Computed values

| Crystal | Symmetry | Theory | Minimum direct band gap (evGW0) [eV] | experimental value |
|---|---|---|---|---|
| cotunnite HfO2 | Pnma | evGW0 from r2SCAN | 5.54 | HfO2 (monoclinic, P21/c): smallest direct gap = 5.61 eV (powder, 300 K, diffuse reflectance) |
| Mg2CdTeSe2 | Cmc21 | evGW0 from r2SCAN | 3.60 | - |
| Bi₂GeTe₄ | R3̄m | evGW0 from r2SCAN | 1.05 | band gap = 0.19 eV (trigonal) |
| Zn2Ge3O8 | P4332 | evGW0 from r2SCAN | 5.66 | - |
| BaAg₂SnS₄ | I222 | evGW0 from r2SCAN | 2.37 | - |
| Ag₂SiS₃ | P2₁/c | evGW0 from r2SCAN | 3.04 | - |
| cubic BaSnO₃ | - | evGW0 from r2SCAN | 3.74 | smallest direct gap = 3.5 eV (cubic perovskite, approximate) |
| AlGeTe | R3̄m | evGW0 from r2SCAN | 1.45 | - |
| orthorhombic SrZrO₃ | Pnma | evGW0 from r2SCAN | 6.21 | - |
| BaZnO₂ | P3₁21 | evGW0 from r2SCAN | 4.73 | - |
| MgGa₂Te₄ | I4̄ | evGW0 from r2SCAN | 2.93 | - |
| Zn2SiO4 | I-42d | evGW0 from r2SCAN | 6.18 | Zn2SiO4 (willemite, R-3): band gap = 5.4 eV |